| crystal | symmetry | method | remark | cell volume per atom [Å3/atom] | measured |
|---|---|---|---|---|---|
| orthorhombic In4GeS3 | Pmmn | PET-OMat-S (machine-learned potential) | doubtful: it relaxed to a cell whose proportions differ from the given one's by over 8% | 27.5 | - |
| orthorhombic ordered Hf0.25Zr0.75O2 | C222 | r2SCAN | - | 14.2 | - |
| cubic LiCu3ZrSe4 | P-43m | r2SCAN | - | 21.8 | - |
| NiAs-type NiTe | P63/mmc | r2SCAN | - | 18.2 | volume = 18.15 Å³/atom (diffraction) |
| rhombohedral BaBiSbB2O7 | R3 | PBEsol | - | 14.0 | - |
| monoclinic Ca2LaInSe3S | Pm | r2SCAN | - | 27.8 | - |
| tetragonal Pd2Zn5 | P4/mbm | r2SCAN | - | 14.9 | - |
| Mg2GeSi2O8 | C2/m | PBEsol | - | 10.5 | - |
| LiH3O2 | C2/m | rev-vdW-DF2 | - | 7.5 | volume = 7.59 Å³/atom (diffraction) |
| tetragonal LiAg3Pb4Te4F4 | I-42m | PBEsol | - | 21.6 | - |
| cubic Y3ScAl4 | Im-3m | PBEsol | - | 21.7 | - |
| Gd2CuO4 | I4/mmm | PBEsol | - | 12.5 | volume = 12.85 Å³/atom (diffraction) |
| tetragonal MnFe2PdNi2 | P4/mmm | SevenNet-0 (machine-learned potential) | - | 12.4 | - |
| rhombohedral Ca3Ag2Al7 | R-3m | PET-OMAD-S (machine-learned potential) | - | 19.8 | volume = 20.31 Å³/atom (diffraction) |
| monoclinic calcium hexafluorotitanate | C2/m | PBEsol | - | 17.4 | CaTiF6 (R-3m): volume = 16.99 Å³/atom (diffraction) |
| tetragonal ordered Mg0.5Hg0.25Zn0.25S | I-42m | SOGGA | - | 22.1 | - |